Calculated properties

crystal	symmetry	system	method	remark	calculated bandgap energy [eV]	experiment
VNbSe4	Pmma	-	PBE	-	0.00	-
fcc cobalt metal	-	+1.5% uniaxial strain along [111]	PBE	-	0.00	unstrained Co (A1, Fm-3m): band gap 0 eV (metallic, no gap)
BeGeS3	R3m	-0.8% biaxial strain in the (0001) plane	PBE+D3(BJ)	-	0.66	-
B1 magnesium telluride	-	-1% uniaxial strain along [111]	GW (G0W0 from PBEsol)	-	1.12	unstrained MgTe (F-43m): band gap 3.67 eV (2 K)
Cu3Al5	Pm	+1% uniaxial strain along [100]	PBEsol	-	0.00	-
NbZr3O8	R-3m	at 2.5 GPa	r2SCAN+rVV10	-	0.00	-
YGaP2	P3m1	-	r2SCAN+rVV10	-	1.06	-
PdSn4	Ccce	on the lattice of AuSn4	PW91	-	0.00	-
dicobalt phosphide (Co2P)	Fm-3m	+2.25% biaxial strain in the (001) plane	PBEsol	-	0.00	-
ZnHg2STe2	P3m1	on the lattice of CdHg2STe2	r2SCANh	doubtful: the run may have ended in a false, metastable or unconverged electronic or spin state	0.24	-
Cu3Co	P4/mmm	-	LDA (VWN)	-	0.00	-
tetragonal yttrium orthoniobate	I4_1/a	at 5 GPa	HSE06@PBE	-	5.86	YNbO4 (C2/c) at ambient pressure: band gap 4.1 eV (powder, absorption edge and luminescence excitation)